Calculations on SrPbSn2O6 (P4/mmm) with PBEsol yield a calculated smallest direct gap of 2.320 eV.
With r2SCAN, we obtain for B1 strontium oxide a calculated smallest direct gap of 3.880 eV. As measured, SrO (Fm-3m) has a smallest direct gap of 5.79 eV (at X, at an unstated temperature, by optical measurements, on a single crystal).
Calculations on a sheet of InSbSeTe2 (on the lattice of BiSbSeTe2) with WC yield a calculated smallest direct gap of 0.664 eV.
Calculations on TaNbO5 (Pmn21) (+1.5% biaxial strain in the (010) plane, other dimensions held) with PBEsol yield a calculated smallest direct gap of 2.634 eV.
With HSE06, we obtain for YScInN3 (P3m1) a calculated smallest direct gap of 3.196 eV.
Calculations on ordered Ge1.5Si1.5N4 (R3) with HSE06@PBE yield a calculated smallest direct gap of 4.407 eV.
With LDA, we obtain for NaAgNb2O6 (R3) a calculated smallest direct gap of 2.022 eV.
With rev-vdW-DF2, we obtain for HfSnS4 (P3m1) a calculated smallest direct gap of 1.665 eV.